YLuAl2O6 (I-42m) (at 20 GPa) was studied in PET-OMat-S (machine-learned potential), where its lowest optical phonon at the zone centre (negative if imaginary) equals -185.4 cm⁻¹.

AlB2N2P (P3m1) was studied in MACE-MPA-0 (machine-learned potential), where its elastic constant C44 equals 87.16 GPa, its Poisson's ratio (Hill average) equals 0.296, its Vickers hardness (empirical estimate) equals 13.90 GPa, its longitudinal speed of sound in a polycrystal equals 10.01 km/s, its transverse speed of sound in a polycrystal equals 5.390 km/s and its elastic Debye temperature equals 848.9 K.

B1 KF was studied in r²SCAN, where its volume equals 18.8 Å³ per atom. Experiment gives it a volume of 19.11 Å³/atom (diffraction).

Within GGA-PBE, SrMg (Pm-3m) (remark: without LO-TO splitting) is found to have a top optical phonon of 164 cm⁻¹.

Within GGA-PBE, a sheet of SrZrTe6 (+1.5% biaxial strain in its plane) is found to have a calculated band gap of 0.00 eV.

Ni2AgCuAl2 (Amm2) ((001) plane strained biaxially by +2.4%) was studied in EAM (force field) (remark: doubtful: it relaxed to a cell whose proportions differ from the given one's by over 8%), where its energy relative to the unstrained cell equals 7.310 meV/atom and its mean in-plane stress, positive in tension equals 2.898 GPa.

BiSb3Se3Te3 (R3m) (+0.8% strain applied along the [100] axis) was studied in PBE+D3(BJ), where its volume equals 29.4 Å³ per atom.

Within r²SCAN, CaTiO3 (Cmcm) is found to have a volume of 11.2 Å³ per atom. In experiments on CaTiO3 (Pnma), the volume is 11.18 Å³/atom (298 K, diffraction).

NbNiSi (F-43m) ((111)-plane biaxial strain: -2.25%, cell clamped out of plane) was studied in GGA-PBEsol, where its density of states within about 0.2 eV of the Fermi level equals 0.886 states/eV per atom, its mean Fermi velocity equals 3.252 10⁵ m/s, its energy relative to the unstrained cell equals 21.72 meV/atom and its mean in-plane stress, positive in tension equals -10.90 GPa.

Si2CGe (P-4m2) (+1% uniaxial strain along [110]) was studied in GFN1-xTB (tight binding), where its energy relative to the unstrained cell equals 0.631 meV/atom and its uniaxial stress, positive in tension equals 1.325 GPa.

In2AlPAs2 (Imm2) (under +4.5% shear between [010] and [001]) was studied in GW (G0W0@PBE), where its calculated smallest direct gap equals 1.142 eV.

MgZn3S4 (P3m1) ((0001) plane strained biaxially by +3%) was studied in GGA-PBE, where its energy relative to the unstrained cell equals 13.85 meV/atom and its mean in-plane stress, positive in tension equals 3.459 GPa.